{"compound": "lanthanum scandium oxide La3ScO6", "space_group": "R3, rhombohedral", "method": "PBEsol", "a-axis lattice constant [Å]": 5.946, "length of lattice vector c [Å]": 16.81}
{"compound": "marcasite-type RuP2", "system": "Co substitutional on Ru, 25% Co doping", "method": "PBE", "a-axis lattice constant [Å]": 5.094, "length of lattice vector b [Å]": 5.854, "length of lattice vector c [Å]": 2.884, "mean dopant–neighbour distance over the 6 closest atoms [Å]": 2.312, "change in average atomic volume [%]": -2.417}
{"compound": "Na2LiGaAs2", "space_group": "Cmce", "method": "PBE", "a-axis lattice constant [Å]": 12.19, "length of lattice vector b [Å]": 14.19, "length of lattice vector c [Å]": 5.915, "experiment": "a = 12.051, b = 14.034, c = 5.908 Å (diffraction, on the paper's own axes)"}
{"compound": "In6NP2As3", "space_group": "P3m1, trigonal", "system": "Ge substitutional on As (site 3 of 3), 11.1% Ge doping", "method": "r2SCAN", "a-axis lattice constant [Å]": 4.130, "length of lattice vector c [Å]": 20.52, "mean dopant–neighbour distance over the 4 closest atoms [Å]": 2.586, "change in average atomic volume [%]": -0.086}
{"compound": "ordered Sc0.8Al0.2N", "space_group": "R-3m, rhombohedral", "system": "Cd substitutional on Al, on 1 of 4 sublattice sites", "method": "PBEsol", "a-axis lattice constant [Å]": 3.143, "length of lattice vector c [Å]": 38.09, "mean dopant–neighbour distance over the 6 closest atoms [Å]": 2.281, "change in average atomic volume [%]": 2.252}
{"compound": "Se", "space_group": "P3121", "method": "PBEsol", "a-axis lattice constant [Å]": 4.037, "length of lattice vector c [Å]": 5.123, "experiment": "a = 4.368, c = 4.958 Å (trigonal chain structure, x-ray diffraction)"}
{"compound": "GeSi3O8", "space_group": "P-4", "system": "B substituting for Si (site 2 of 2), 1 in 6", "method": "PBEsol", "a-axis lattice constant [Å]": 4.854, "length of lattice vector c [Å]": 7.403, "mean dopant–neighbour distance over the 4 closest atoms [Å]": 1.461, "change in average atomic volume [%]": -5.019}
{"compound": "ordered Hf0.5Zr0.5SiO4", "space_group": "I-4m2, tetragonal", "method": "PBE", "a-axis lattice constant [Å]": 6.666, "length of lattice vector c [Å]": 6.030, "crystal density [g/cm³]": 5.625, "mean NN distance [Å]": 1.730, "mean separation ⟨d⟩ between silicon and its 4 closest neighbors [Å]": 1.648}
{"compound": "ordered Ta0.5Nb0.5P", "space_group": "Pc, monoclinic", "method": "PBEsol", "a-axis lattice constant [Å]": 4.690, "length of lattice vector b [Å]": 4.690, "length of lattice vector c [Å]": 6.113, "conventional unit-cell parameter β [°]": 112.6}
{"compound": "Mg2SSe", "space_group": "R3m", "system": "Cd substituting for Mg (next to 3 S and 1 Se), 1 in 14", "method": "r2SCAN", "a-axis lattice constant [Å]": 4.107, "length of lattice vector c [Å]": 20.14, "mean dopant–neighbour distance over the 4 closest atoms [Å]": 2.595, "change in average atomic volume [%]": 0.767}
{"compound": "tantalum niobium oxide TaNbO5", "space_group": "Pmc2_1, orthorhombic", "system": "N substitutional on O (site 1 of 5), 10% N doping", "method": "PBE", "a-axis lattice constant [Å]": 3.618, "length of lattice vector b [Å]": 12.04, "length of lattice vector c [Å]": 5.792, "mean dopant–neighbour distance over the 2 closest atoms [Å]": 2.006, "change in average atomic volume [%]": 1.433}
{"compound": "orthorhombic perovskite CdSnO3", "method": "PBE", "a-axis lattice constant [Å]": 5.650, "length of lattice vector b [Å]": 8.009, "length of lattice vector c [Å]": 5.539, "crystal density [g/cm³]": 7.397, "mean NN distance [Å]": 2.125, "minimum interatomic distance [Å]": 2.079, "experiment": "a = 7.8 Å (perovskite, monoclinic pseudocubic cell, 8 formula units, on the paper's own axes), density = 7.615 g/cm³ (perovskite type, X-ray cell volume)"}
{"compound": "TaNbMo2Al12", "space_group": "Pmmm", "method": "r2SCAN", "a-axis lattice constant [Å]": 3.791, "length of lattice vector b [Å]": 7.660, "length of lattice vector c [Å]": 8.412}
{"compound": "Mn2FeCo intermetallic", "space_group": "Immm, orthorhombic", "method": "PBEsol", "a-axis lattice constant [Å]": 2.725, "length of lattice vector b [Å]": 3.948, "length of lattice vector c [Å]": 7.976, "crystal density [g/cm³]": 8.696, "mean NN distance [Å]": 2.399, "minimum interatomic distance [Å]": 2.399}
{"compound": "titanium niobium oxide TiNbO4", "space_group": "Cmmm, orthorhombic", "method": "LDA", "a-axis lattice constant [Å]": 6.568, "length of lattice vector b [Å]": 6.698, "length of lattice vector c [Å]": 2.934, "crystal density [g/cm³]": 5.269, "mean NN distance [Å]": 1.964, "minimum interatomic distance [Å]": 1.953}
{"compound": "β-V2O5", "method": "PBE+D3(BJ)", "a-axis lattice constant [Å]": 6.308, "length of lattice vector b [Å]": 3.559, "length of lattice vector c [Å]": 7.225, "crystal density [g/cm³]": 3.724, "mean NN distance [Å]": 1.705, "conventional unit-cell parameter β [°]": 90.09, "experiment": "a = 7.114 Å (beta, monoclinic high-pressure polymorph, powder, crystal structure data from earlier work, on the paper's own axes); V2O5 (rhombic, Pmmn): density = 3.357 g/cm³ (291 K)"}
{"compound": "Pt3TeS3Se2", "space_group": "Cm, monoclinic", "method": "rev-vdW-DF2", "a-axis lattice constant [Å]": 11.74, "length of lattice vector b [Å]": 3.742, "length of lattice vector c [Å]": 8.127}
{"compound": "ScBS3", "space_group": "I-4m2, tetragonal", "method": "PBEsol", "a-axis lattice constant [Å]": 3.401, "length of lattice vector c [Å]": 14.65, "crystal density [g/cm³]": 2.978, "mean NN distance [Å]": 2.170, "minimum interatomic distance [Å]": 2.013}
{"compound": "Ti2CN", "space_group": "R-3m, rhombohedral", "method": "LDA", "a-axis lattice constant [Å]": 2.981, "length of lattice vector c [Å]": 14.65}
{"compound": "HfNbCN", "space_group": "R3m", "method": "PBE", "a-axis lattice constant [Å]": 3.194, "length of lattice vector c [Å]": 15.74}
{"compound": "Ga3PAs2", "space_group": "P3m1, trigonal", "system": "Zn substitutional on Ga (next to 3 As and 1 P), on 1 of 12 sublattice sites", "method": "PBE", "a-axis lattice constant [Å]": 3.992, "length of lattice vector c [Å]": 9.842, "mean dopant–neighbour distance over the 4 closest atoms [Å]": 2.430, "change in average atomic volume [%]": -0.380}
{"compound": "PbSn2SSe2", "space_group": "P3m1, trigonal", "system": "Sb substitutional on Pb, on 1 of 4 sublattice sites", "method": "r2SCAN", "a-axis lattice constant [Å]": 4.290, "length of lattice vector c [Å]": 10.36, "mean dopant–neighbour distance over the 6 closest atoms [Å]": 2.928, "change in average atomic volume [%]": 0.506}
{"compound": "fcc Ni", "system": "substitutional Zn atom, on 1 of 27 sublattice sites", "method": "PBE", "a-axis lattice constant [Å]": 3.527, "mean dopant–neighbour distance over the 12 closest atoms [Å]": 2.508, "change in average atomic volume [%]": 0.731}
{"compound": "diamond cubic Si", "system": "substitutional Mn atom, on 1 of 54 sublattice sites", "method": "PBE", "a-axis lattice constant [Å]": 5.478, "mean dopant–neighbour distance over the 4 closest atoms [Å]": 2.392, "change in average atomic volume [%]": 0.090}